[DFT (r2SCAN)] phenacite-type lithium tungstate: static dielectric constant = 5.0; vs expt.: static permittivity = 5.5 (rhombohedral, ceramic, microwave frequency)
[DFT (r2SCAN)] lithium gallate [I-42d]: static dielectric constant = 6.6; vs expt.: LiGaO2 (Pna21): static permittivity = 8.5 (for longitudinal-wave transducer element)
[r²SCAN+rVV10] Ra2SrBr6 [P-62m]: static dielectric constant = 9.1
[r²SCAN+rVV10] BaSrBr4 [Pmc2_1]: static dielectric constant = 10.2
[r²SCAN+rVV10] vanadium dioxyfluoride [Cc]: static dielectric constant = 34.6
[DFT (r2SCAN)] Cs2PoSe2 [Immm]: static dielectric constant = 28.1
[DFT (r2SCAN)] ScAl2N3 [Cmc2_1]: static dielectric constant = 11.2
[DFT (r2SCAN)] LiTi2N3 [Immm]: static dielectric constant = 159.0
[DFT (r2SCAN)] KNb(BO3)2 [R-3]: static dielectric constant = 11.5
[hybrid DFT (HSE06)] rhombohedral barium titanate [R3m]: static dielectric constant = 35.0; vs expt.: static permittivity = 500 (trigonal, 173 to 203 K, approximate, below 1e8 Hz)
[DFT (r2SCAN)] Li2NbSbO6 [C2]: static dielectric constant = 15.4
[r²SCAN+D4] FeOCl-type zirconium nitride bromide: static dielectric constant = 15.4
[DFT (PBEsol)] chalcopyrite CuAlS2 [I-42d]: static dielectric constant = 8.8; vs expt.: static permittivity = 7
[DFT (r2SCAN)] cesium platinide [P6_3/mmc]: static dielectric constant = 25.8
[r²SCAN+rVV10] calcium metaniobate [C2/m]: static dielectric constant = 14.8; vs expt.: CaNb2O6 (Pbcn): static permittivity = 22.8 (298 K, component 11, at 5-500 kHz)
[DFT (r2SCAN)] AgScS2 [R-3m]: static dielectric constant = 29.4